* InAlWO6 (P-31c): SCAN+rVV10 volume 11 Å³/atom
* Hf3MnP4 (P3m1): SevenNet-l3i5 (machine-learned potential) volume 17 Å³/atom
* C1 Hf2 N3 Ti2 (No. 156): SG4 volume 11 Å³/atom
* Pt2 Sn1 Y1 (No. 225): r2SCAN-L volume 20 Å³/atom
* Ir2TiGa (Fm-3m): rSCAN volume 14 Å³/atom
* BeO (I4/m): r2SCAN volume 8 Å³/atom [observed: BeO (P63mc): volume = 6.90 Å³/atom (diffraction)]
* Co2 Ge2 Pb1 (No. 164): r2SCAN volume 16 Å³/atom
* Li4Zr2Se3S3 (Cm): PET-OMat-S+D3(BJ) (machine-learned potential) volume 20 Å³/atom
* Ca4Au (Pm-3m): MACE-MPA-0 (machine-learned potential) volume 39 Å³/atom
* Ga2 In1 P2 Sb1 (No. 44), uniaxially strained by -0.75% along [010]: PBEsol volume 24 Å³/atom
* Ba1 Bi2 Ca2 (No. 164): HSE06 volume 41 Å³/atom
* Pt1 V7 (No. 229): LDA volume 13 Å³/atom
* Ag1 Cd1 Ta1 (No. 129): r2SCAN volume 18 Å³/atom
* Ga1 Ir1 Mg1 Ti1 (No. 216): SCAN+rVV10 volume 15 Å³/atom
* Au2 K2 Te4 Th1 (No. 12): PET-MAD-S 1.6 (machine-learned potential) volume 35 Å³/atom
* ordered AgGe$_{0.5}$Si$_{0.5}$Te$_{2}$ (No. 42): HSE06 volume 31 Å³/atom
* PtTe5 (P-1): HSE06 volume 30 Å³/atom
* K2MgC2O6 (R-3m): r2SCAN volume 12 Å³/atom
* CdPtNiZn (I-4m2): AM05 volume 14 Å³/atom
* LaSi2 (P6/mmm): r2SCAN+SOC volume 22 Å³/atom
* B1 Ga1 In2 P4 (No. 6): r2SCAN volume 20 Å³/atom
* C1 N1 Ta1 Zr1 (No. 160): r2SCAN volume 12 Å³/atom
* Au4 In4 La1 Sc2 Y1 (No. 12): PET-OMAD-S (machine-learned potential) volume 22 Å³/atom
* As1 B4 P1 Sb2 (No. 121): PBEsol volume 15 Å³/atom